Compound, Space group, Functional, Result, experiment
ilmenite-type TiMnO3, -, RPBE, a-axis length 5.188 Å; c 14.521 Å, "a = 5.155, c = 14.18 Å (pyrophanite, ilmenite type, 298 K, X-ray diffraction)"
Th3P4-type La3S4, -, DFT (LDA), a-axis length 8.548 Å, a = 8.7 Å (diffraction)
orthopyroxene-type MnGeO3, -, BEEF-vdW, a-axis length 5.560 Å; b 19.632 Å; c 9.456 Å, "a = 5.477, b = 19.267, c = 9.248 Å (diffraction, on the paper's own axes)"
Nb3LiO8, P21/c, DFT-HSE06, a-axis length 7.485 Å; b 5.016 Å; c 15.319 Å; β 107.23 degrees, "a = 7.459, b = 5.034, c = 15.27 Å (crystal structure determination, on the paper's own axes)"